DFT results

formula	space group	case	expt.	method	remark	static dielectric constant κ
Sr₂ZnO₂Cl₂	C2/m	-	-	PBEsol	-	12.2
RbNa₂CuO₂	I4/mmm	-	-	PBEsol	-	14.1
Sr2AlNbO6	Fm-3m	-1% biaxial strain in the (110) plane	unstrained Sr2AlNbO6 (Fm-3m): static permittivity 18.7 (polycrystal, 90 K, capacitance bridge)	PBEsol	-	26.5
Ba₂ZrTiO₆	Fm-3m	+1.5% uniaxial strain along [111]	-	r²SCAN	doubtful: two programs disagree under PBEsol	182.7
CuNbO₃	C2/m	-3% biaxial strain in the (100) plane	-	PBEsol	doubtful	20.7
bromellite (beryllium oxide)	-	+6.75% shear strain between [1-100] and [11-20]	unstrained BeO (wurtzite, P63mc): static permittivity 6.5 (293 K, at 1 MHz)	r²SCAN	-	7.0
ZnGeO3	Amm2	+0.8% uniaxial strain along [010]	-	PBEsol	-	7.1
AcLuS₃	Cmcm	-	-	PBEsol	doubtful	18.1
KNa₂PO₃S	Cm	-1% biaxial strain in the (001) plane	-	PBEsol	-	7.0
Be3ZnS2Se2	R3m	-	-	r²SCAN	-	8.0
In3SiCN3	Pm	-	-	PBEsol	doubtful	13.0
MgZnHg₂S₄	I-42m	-	-	PBEsol	doubtful	13.4
cristobalite-type PNO	I2₁2₁2₁	-0.8% uniaxial strain along [100]	-	r2SCAN+D4	-	6.0
NaSr2CsCl6	R3	-	-	r²SCAN	-	7.0
Ca4TeSF4	C2/m	on the lattice of Ca4SeSF4	-	r²SCAN	-	9.3
NaCd₂InSe₃S	Cm	-	-	r²SCAN	-	8.7
LiIrS₂	R-3m	-	-	PBEsol	doubtful: two programs disagree under PBEsol	37.5
Sr₄AsBiO	I4mm	-	-	r²SCAN	-	19.3
NaSrCaInBr₆	R3	-	-	r²SCAN	-	8.8
NaLiZnPbSe₄	Pc	-	-	PBEsol	doubtful	10.8
scheelite-type ScVO4	I41/a	+2% biaxial strain in the (110) plane	-	PBEsol	-	24.6
LiAgPb₂Br₆	R3	-	-	r²SCAN	-	18.0
TlScF₆	R-3	+3.6% uniaxial strain along [0001]	-	r²SCAN	-	8.7
TlIO₃ (thallium(I) iodate)	R3m	-	-	PBEsol	-	24.5
CsKLuInCl₆	R3	on the lattice of CsKScInCl6	-	PBEsol	-	10.5
SnSiO₄	I4₁/a	-	-	r²SCAN	-	17.0
KYS₂	R-3m	-	-	r²SCAN	-	10.9
CaMg₂H₆	P4/mmm	+2.4% biaxial strain in the (110) plane	-	r²SCAN	-	14.4
InAl₅N₄As₂	R3	+1.6% biaxial strain in the (0001) plane	-	PBEsol	-	13.7
CdS (cadmium sulfide)	P4₂/mnm	-2.4% uniaxial strain along [110]	unstrained CdS (hexagonal, P63mc): static permittivity 8.9 (single crystal)	PBEsol	doubtful	9.1
Cu₂GaBTe₄	I-4	-1% uniaxial strain along [100]	-	PBEsol	doubtful	14.4
Fr₂Na₃Cl₅	C2/m	-	-	r²SCAN	-	6.3